DFT results

Task: estimate the N12 result for In4ZrTe4 (P-1) (+1% uniaxial strain along [001]).
Answer: mean atomic volume 30.4 Å³/atom

Experimentally, AsS (C2/c) has a volume of 25.38 Å³/atom (diffraction).
Q: What does rev-vdW-DF2 give for AsS (C2/c)?
A: The mean atomic volume is 24.5 Å³/atom.